First-principles data

- α-tetrathiafulvalene (C6H4S4) [P21/c], at 8 GPa: HSE06+D3(BJ) theoretical E_g^dir 1.504 eV
- YRu2Hg3 [P6/mmm]: rev-vdW-DF2 net magnetic moment μ 0.26 Bohr magnetons per atom
- TiPtAu7 [Imm2]: SevenNet-0 (machine-learned potential) (remark: doubtful: it relaxed to a cell whose proportions differ from the given one's by over 8%) VRH shear modulus G 15.84 GPa, Young's modulus (Voigt–Reuss–Hill average) 45.83 GPa, Voigt-Reuss-Hill Poisson ratio ν_VRH 0.447, longitudinal sound velocity v_l (polycrystalline) 3.104 km/s, transverse elastic wave velocity in the polycrystal 0.962 km/s, θ_D from the mean sound velocity 125.7 K
- rhombohedral TaV2CrN4 [R3m], in the unit cell of TaNb2CrN4: r²SCAN mean NN distance 2.122 Å, ⟨d⟩ from the V site to its 6 NNs 2.178 Å
- trigonal HfNbS3Te [P3m1], uniaxial strain ∥ [1-100]: -0.75%: rev-vdW-DF2 energy relative to the unstrained structure 0.346 meV atom⁻¹, tension-positive uniaxial stress -0.599 GPa
- GdCoPb5 [P4/mmm], +1% biaxial strain in the (001) plane: GGA-PBEsol net magnetic moment μ 1.11 Bohr magnetons per atom
- HfSnPt2S8 [P2/m]: r2SCAN+rVV10 ρ_calc 6.264 g cm⁻³, mean NN distance 2.431 Å, unit-cell edge length a 6.109 Å, lattice parameter b 3.603 Å, c lattice constant 11.37 Å, interaxial angle β in the conventional cell 90.32 °
- tetragonal Ti2NbCu6Al3 [P4/mmm], under biaxial strain of -1% in the (001) plane: PET-OMat-S (machine-learned potential) energy relative to the unstrained structure 0.903 meV atom⁻¹, average in-plane stress (tensile positive) -1.013 GPa
- tetragonal Cr3Rh4 [I4/mmm], under biaxial strain of -1.5% in the (001) plane: PET-OMat-S (machine-learned potential) mean atomic volume 12.9 Å^3/atom
- hexagonal CsZnP [P-6m2], uniaxial strain ∥ [1-100]: -1.6%: vdW-DF2 mean atomic volume 30.3 Å^3/atom
- rhombohedral LiGaO2 [R-3m]: DD-r2SCANH theoretical band-gap energy 5.69 eV; vs lab value: LiGaO2 (Pna21): band gap 5.6 eV (powder, optical band gap)
- monoclinic Pb4CdS2Te3 [Cm], at 4 GPa: GLLB-SC theoretical E_g^dir 1.076 eV
- cubic ordered Zr0.75Ti0.25O2 [P-43m], under biaxial strain of -1.2% in the (001) plane: HSE theoretical E_g^dir 5.242 eV, energy relative to the unstrained structure 4.812 meV atom⁻¹, average in-plane stress (tensile positive) -5.633 GPa
- hexagonal Ni7Cu2 [P-62m]: LDA net magnetic moment μ 0.37 Bohr magnetons per atom
- rhombohedral B5AlN4Sb2 [R3]: mTASK onset of the high-absorption region (α ≥ 10/μm) 2.671 eV, reflectivity at 589 nm 25.76 %, real part of the complex refractive index at 589 nm 3.007, extinction coefficient at 589 nm 0.380, real part of the complex refractive index at 193 nm 2.387, extinction coefficient at 193 nm 1.534
- cubic Li3GaN2 [Ia-3], under biaxial strain of -3% in the (110) plane: DD-RSH-CAM+SOC theoretical band-gap energy 4.49 eV; vs lab value: unstrained Li3GaN2 (Ia-3): optical gap 4.15 eV (optical absorbance)
- monoclinic ordered Na2Al0.5Ga0.5F5 [C2/m], applied [100]–[010] shear of +3.6%: CAM-B3LYP theoretical E_g^dir 11.41 eV, median optical excitation energy 21.77 eV
- monoclinic ordered Cd0.25Zn0.75S0.25Se0.75 [Cm]: Stillinger-Weber (force field) mean atomic volume 23.2 Å^3/atom
- rhombohedral InSiP [R3m]: SCAN theoretical band-gap energy 1.13 eV
- monoclinic Ti6NbAl5 [P2/m], at 12 GPa: r²SCAN theoretical band-gap energy 0.00 eV
- tetragonal VSnO4 [I41md], moments aligned in the same direction: LDA (remark: doubtful: the cell isn't fully relaxed) electronic DOS in a window of about ±0.4 eV centered on the Fermi energy 0.356 states/eV per atom, spin polarization near the Fermi level 87.44 %, maximum local spin moment 0.930 Bohr magnetons
- triclinic PdS2Br6 [P-1]: rVV10 (remark: doubtful) average electron effective mass 1.31 m_0
- orthorhombic Ni5Cu3 [Cmmm]: r²SCAN bulk modulus B_0 196 GPa
- Gd2BiO2 [I4/mmm], +3% shear strain between [100] and [001]: PET-OMat-S (machine-learned potential) energy relative to the unstrained structure 1.450 meV atom⁻¹, shear stress component 0.726 GPa